{"compound": "LaHTeSe", "space_group": "Pm", "method": "rVV10", "VRH shear modulus G [GPa]": 15.61, "E_Hill [GPa]": 41.09, "VRH Poisson's ratio": 0.316}
{"compound": "AgCuMgSiSe4", "space_group": "I-4", "method": "PET-OMat-S (machine-learned potential)", "VRH shear modulus G [GPa]": 19.57, "E_Hill [GPa]": 52.44, "C11 [GPa]": 73.70, "C12 [GPa]": 48.72, "C13 [GPa]": 44.62, "C33 [GPa]": 69.08}
{"compound": "Al7P5Sb2", "space_group": "R3m", "method": "PBEsol", "VRH shear modulus G [GPa]": 36.87, "E_Hill [GPa]": 94.62, "C11 [GPa]": 125.3, "C12 [GPa]": 47.91, "C13 [GPa]": 40.65, "C33 [GPa]": 145.5}
{"compound": "ordered AlAs0.8Sb0.2", "space_group": "I-4m2", "method": "PBEsol", "VRH shear modulus G [GPa]": 36.72, "E_Hill [GPa]": 93.29, "C11 [GPa]": 124.3, "C12 [GPa]": 28.30, "C13 [GPa]": 51.08}
{"compound": "Ti4HfRu", "space_group": "P4/mmm", "method": "PET-MAD-S 1.6 (machine-learned potential)", "VRH shear modulus G [GPa]": 53.60, "E_Hill [GPa]": 137.1, "C11 [GPa]": 211.1, "C12 [GPa]": 41.36, "C13 [GPa]": 75.85, "C33 [GPa]": 130.9}
{"compound": "V2AgGa", "space_group": "P4/mmm", "method": "MACE-MPA-0 (machine-learned potential)", "VRH shear modulus G [GPa]": 37.86, "E_Hill [GPa]": 104.3, "C11 [GPa]": 150.5, "C12 [GPa]": 144.8, "C13 [GPa]": 112.0, "C33 [GPa]": 246.0}
{"compound": "Pb2LaTaO6", "space_group": "R-3", "method": "PBEsol", "VRH shear modulus G [GPa]": 40.51, "E_Hill [GPa]": 107.5, "C11 [GPa]": 171.8, "C12 [GPa]": 101.0, "C13 [GPa]": 66.71}
{"compound": "BaO (barium oxide)", "space_group": "F-43m", "method": "PBEsol", "VRH shear modulus G [GPa]": 9.78, "E_Hill [GPa]": 27.67, "total energy with respect to the P63/mmc structure [meV atom⁻¹]": 63.32, "VRH Poisson's ratio": 0.415, "measured": "BaO (Fm-3m): Poisson's ratio 0.297 (isotropic average of measured elastic constants); BaO (rock salt, Fm-3m): shear modulus 35.55 GPa (single crystal, 298 K, Hill average from single-crystal constants, ultrasonic pulse)"}
{"compound": "MgCd5S4Te2", "space_group": "Cm", "method": "PBEsol", "VRH shear modulus G [GPa]": 15.27, "E_Hill [GPa]": 41.71, "VRH Poisson's ratio": 0.366, "longitudinal sound velocity v_l (polycrystalline) [km/s]": 3.828, "transverse sound velocity v_t of the polycrystalline aggregate [km/s]": 1.762, "Debye temperature derived from elastic moduli [K]": 196.3}
{"compound": "Cd3Hg2SeTe4", "space_group": "R3m", "method": "Stillinger-Weber (force field)", "VRH shear modulus G [GPa]": 18.93, "E_Hill [GPa]": 49.74, "C11 [GPa]": 71.93, "C12 [GPa]": 31.77, "C13 [GPa]": 29.51, "C33 [GPa]": 74.72}
{"compound": "NaCaAsO4", "space_group": "I-4", "method": "PBEsol", "VRH shear modulus G [GPa]": 14.04, "E_Hill [GPa]": 37.19, "C11 [GPa]": 44.25, "C12 [GPa]": 27.89, "C13 [GPa]": 27.47}
{"compound": "MgCu2SiOTe3", "space_group": "Cm", "method": "MACE-MPA-0 (machine-learned potential)", "VRH shear modulus G [GPa]": 16.45, "E_Hill [GPa]": 43.02, "VRH Poisson's ratio": 0.308, "longitudinal sound velocity v_l (polycrystalline) [km/s]": 3.399, "transverse sound velocity v_t of the polycrystalline aggregate [km/s]": 1.792, "Debye temperature derived from elastic moduli [K]": 208.4}
{"compound": "Rb2CrH5", "space_group": "P4/mmm", "method": "PBEsol", "remark": "not the ground state", "VRH shear modulus G [GPa]": 14.30, "E_Hill [GPa]": 34.85, "C11 [GPa]": 40.86, "C12 [GPa]": 4.20, "C13 [GPa]": 9.65, "C33 [GPa]": 63.12}
{"compound": "NbNi2", "space_group": "P6/mmm", "method": "MACE-MPA-0 (machine-learned potential)", "VRH shear modulus G [GPa]": 67.01, "E_Hill [GPa]": 181.8, "C11 [GPa]": 311.8, "C12 [GPa]": 171.8, "C13 [GPa]": 136.8, "C33 [GPa]": 394.7}
{"compound": "Ag2HgGeTe2S2", "space_group": "C2", "method": "MACE-MPA-0 (machine-learned potential)", "VRH shear modulus G [GPa]": 10.98, "E_Hill [GPa]": 29.96, "largest normal-mode wavenumber at the simulation cell's Brillouin-zone center [cm^-1]": 300.0, "E_mix (ref. Ag2HgGeS4 and Ag2HgGeTe4, both I-42m) [meV atom⁻¹]": 5.097, "VRH Poisson's ratio": 0.365, "longitudinal sound velocity v_l (polycrystalline) [km/s]": 2.949}
{"compound": "InB3Sb2As2", "space_group": "Cm", "method": "PET-OMAD-S (machine-learned potential)", "VRH shear modulus G [GPa]": 52.23, "E_Hill [GPa]": 130.7, "VRH Poisson's ratio": 0.252, "longitudinal sound velocity v_l (polycrystalline) [km/s]": 5.128, "transverse sound velocity v_t of the polycrystalline aggregate [km/s]": 2.955, "Debye temperature derived from elastic moduli [K]": 367.7}
{"compound": "Na2HgSiS4", "space_group": "I-42m", "method": "PET-OMat-S (machine-learned potential)", "VRH shear modulus G [GPa]": 9.73, "E_Hill [GPa]": 26.82, "C11 [GPa]": 46.45, "C12 [GPa]": 33.94, "C13 [GPa]": 26.91, "C33 [GPa]": 64.58}
{"compound": "ScTaB4", "space_group": "Immm", "method": "SevenNet-l3i5 (machine-learned potential)", "VRH shear modulus G [GPa]": 156.5, "E_Hill [GPa]": 384.9, "VRH Poisson's ratio": 0.230, "longitudinal sound velocity v_l (polycrystalline) [km/s]": 7.517, "transverse sound velocity v_t of the polycrystalline aggregate [km/s]": 4.452, "Debye temperature derived from elastic moduli [K]": 694.8}
{"compound": "InAl3Bi4", "space_group": "Cm", "method": "PBEsol", "VRH shear modulus G [GPa]": 19.71, "E_Hill [GPa]": 50.97, "VRH Poisson's ratio": 0.293, "longitudinal sound velocity v_l (polycrystalline) [km/s]": 3.240, "transverse sound velocity v_t of the polycrystalline aggregate [km/s]": 1.753, "Debye temperature derived from elastic moduli [K]": 180.9}
{"compound": "ScInCO", "space_group": "R-3m", "method": "PBEsol", "VRH shear modulus G [GPa]": 71.55, "E_Hill [GPa]": 184.9, "C11 [GPa]": 280.3, "C12 [GPa]": 81.38, "C13 [GPa]": 91.65, "C33 [GPa]": 247.2}
{"compound": "GaTaSe4", "space_group": "P2/c", "method": "PBEsol", "VRH shear modulus G [GPa]": 20.56, "E_Hill [GPa]": 51.53, "VRH Poisson's ratio": 0.253, "longitudinal sound velocity v_l (polycrystalline) [km/s]": 3.078, "transverse sound velocity v_t of the polycrystalline aggregate [km/s]": 1.769, "Debye temperature derived from elastic moduli [K]": 203.2}
{"compound": "NiGaSn", "space_group": "F-43m", "method": "PET-OMAD-S (machine-learned potential)", "VRH shear modulus G [GPa]": 41.80, "E_Hill [GPa]": 110.3, "C11 [GPa]": 158.8, "C12 [GPa]": 72.83, "C44 [GPa]": 41.03, "VRH Poisson's ratio": 0.319}
{"compound": "Ta2WMo", "space_group": "P4mm", "method": "PET-MAD-S 1.6 (machine-learned potential)", "VRH shear modulus G [GPa]": 79.32, "E_Hill [GPa]": 207.1, "C11 [GPa]": 279.8, "C12 [GPa]": 125.3, "C13 [GPa]": 132.1, "C33 [GPa]": 257.3}
{"compound": "MnRhTe", "space_group": "F-43m", "method": "MACE-MPA-0 (machine-learned potential)", "VRH shear modulus G [GPa]": 35.09, "E_Hill [GPa]": 95.90, "C11 [GPa]": 157.5, "C12 [GPa]": 101.0, "C44 [GPa]": 40.55, "VRH Poisson's ratio": 0.367}